{"compound": "monoclinic Ba2CuTeO6", "space_group": "C2/m, no. 12", "method": "revPBE+D3", "remark": "without LO-TO splitting", "highest zone-center phonon [cm⁻¹]": 647}
{"compound": "rock-salt RbCl", "space_group": "Fm-3m, no. 225", "experiment": "RbCl (Fm-3m): highest zone-centre phonon = 118 cm⁻¹ (film, far-infrared transmission)", "method": "HSEsol", "remark": "without LO-TO splitting", "highest zone-center phonon [cm⁻¹]": 116}
{"compound": "matlockite-type BiOI", "method": "HSE06", "remark": "without LO-TO splitting", "highest zone-center phonon [cm⁻¹]": 471}
{"compound": "pyrochlore La2Hf2O7", "experiment": "highest zone-centre phonon = 755 cm⁻¹ (pyrochlore, powder, highest Raman-active mode, F2g, Raman spectroscopy)", "method": "HSE06+D3", "remark": "without LO-TO splitting", "highest zone-center phonon [cm⁻¹]": 781}
{"compound": "CaO", "experiment": "highest zone-centre phonon = 295 cm⁻¹ (infrared dielectric response)", "method": "r2SCAN", "remark": "without LO-TO splitting", "highest zone-center phonon [cm⁻¹]": 284}
{"compound": "orthorhombic GdFeO3", "space_group": "Pnma, no. 62", "experiment": "highest zone-centre phonon = 640.5 cm⁻¹ (powder, 80 K, Raman)", "method": "r2SCAN", "remark": "without LO-TO splitting", "highest zone-center phonon [cm⁻¹]": 626}
{"compound": "orthorhombic PdSe2", "space_group": "Pbca, no. 61", "experiment": "highest zone-centre phonon = 271.5 cm⁻¹ (orthorhombic puckered pentagonal layered, 300 K, Raman)", "method": "PBEsol", "remark": "without LO-TO splitting", "highest zone-center phonon [cm⁻¹]": 196}
{"compound": "CsCl-type CsBr", "experiment": "highest zone-centre phonon = 76.39 cm⁻¹ (measured phonon dispersion)", "method": "LDA", "remark": "without LO-TO splitting", "highest zone-center phonon [cm⁻¹]": 82}